DFT results

In the lab, Mg2C3 (Pnnm) shows a formation enthalpy of 79.5 kJ/mol, or 0.1648 eV/atom (quoted from the NIST-JANAF tables). According to TPSS, Mg2C3 (Pnnm) has a ΔHf of -0.01 eV per atom. According to PBEsol, ordered Ga₀.₂₅Al₀.₇₅Sb (Pmm2, No. 25) has a ΔHf of -0.12 eV per atom. When Ti2N (P42/mnm) is measured, the formation enthalpy is -397.4 kJ/mol (handbook value quoted as experimental). At the vdW-DF-cx level, Ti2N (Cmcm) (remark: doubtful: it includes the strain energy of another functional's geometry) shows a ΔHf of -1.59 eV per atom. According to MS2, InScCu₂O₂Te₂ (P4mm, No. 99) (remark: doubtful: it includes the strain energy of another functional's geometry) has a ΔHf of -1.22 eV per atom. At the PBEsol+D3(BJ) level, Li₃H₂F (P-3m1, No. 164) (remark: doubtful: it includes the strain energy of another functional's geometry) shows a ΔHf of -1.34 eV per atom. At the PET-OMAD-S (machine-learned potential) level, Y2ZrN2 (R-3m) (remark: doubtful: it includes the strain energy of another functional's geometry) shows a ΔHf of -1.53 eV per atom. According to r2SCAN, Li₂BaSrAs₂ (P-3m1, No. 164) has a ΔHf of -1.21 eV per atom. At the PET-MAD-S 1.6 (machine-learned potential) level, MgInAlSe4 (I-4) shows a ΔHf of -1.05 eV per atom. At the LDA level, MgCu₄S₃Te₂ (R3m, No. 160) shows a ΔHf of -0.27 eV per atom. At the WC level, CaP (P-6m2, No. 187) (remark: doubtful: it includes the strain energy of another functional's geometry) shows a ΔHf of -1.10 eV per atom. At the PBEsol level, La₂N (P-3m1, No. 164) shows a ΔHf of -0.94 eV per atom. According to r2SCAN, ordered Sn₀.₅Si₀.₅Pb (R3m, No. 160) has a ΔHf of 0.29 eV per atom. According to r2SCAN+SOC, In₇P₃Bi₂Sb₂ (R3m, No. 160) (remark: doubtful: it includes the strain energy of another functional's geometry) has a ΔHf of -0.18 eV per atom. According to AM05, RuAuBi2O6 (R3) has a ΔHf of -0.82 eV per atom. At the PBEsol level, NaKSeO₄ (I-4, No. 82) shows a ΔHf of -1.42 eV per atom. At the SCAN+rVV10 level, Na₃AlP₂ (Ibam, No. 72) shows a ΔHf of -0.65 eV per atom. According to HSE06, SrNiAu₂ (R3m, No. 160) has a ΔHf of -0.31 eV per atom. At the MACE-MPA-0+D3(BJ) (machine-learned potential) level, LiAgGa2Se4 (I-4) shows a ΔHf of -0.68 eV per atom. According to HSE06, RhNi₃ (I4/mmm, No. 139) (remark: doubtful: the cell isn't fully relaxed) has a ΔHf of -0.03 eV per atom. At the PBEsol level, Mg₂SnPb₃As₄ (Pm, No. 6) shows a ΔHf of -0.20 eV per atom. According to HSE06, Ga₂AlSbAs₂ (Cm, No. 8) (remark: doubtful: it includes the strain energy of another functional's geometry) has a ΔHf of -0.42 eV per atom. According to MACE-MPA-0 (machine-learned potential), HfMoB4 (Immm) has a ΔHf of -0.68 eV per atom. At the PBEsol level, Ti₅MoCN₅ (P3m1, No. 156) shows a ΔHf of -1.50 eV per atom. At the PET-OMat-S (machine-learned potential) level, In₄AlAs₂NSb₂ (Cm, No. 8) shows a ΔHf of -0.05 eV per atom. At the PET-OMAD-S (machine-learned potential) level, BaAgSb (P6₃/mmc, No. 194) shows a ΔHf of -0.77 eV per atom. At the MACE-MPA-0+D3(BJ) (machine-learned potential) level, AuBiOSe (P4/nmm, No. 129) shows a ΔHf of -0.67 eV per atom. According to PBEsol, SrCdS₂O₈ (R-3, No. 148) has a ΔHf of -1.87 eV per atom. At the r2SCAN level, ScIn₂ (P6/mmm, No. 191) shows a ΔHf of -0.39 eV per atom. According to PBEsol, NbWAsP (Imm2, No. 44) has a ΔHf of -0.58 eV per atom. At the optB88-vdW level, Tl₂SeI₄ (I4/mmm, No. 139) shows a ΔHf of -0.66 eV per atom. According to LDA, CdHfO3 (R3c) has a ΔHf of -3.01 eV per atom. According to r2SCAN+D3(BJ)-ATM, Ca₂CdSe₃ (Immm, No. 71) has a ΔHf of -1.52 eV per atom.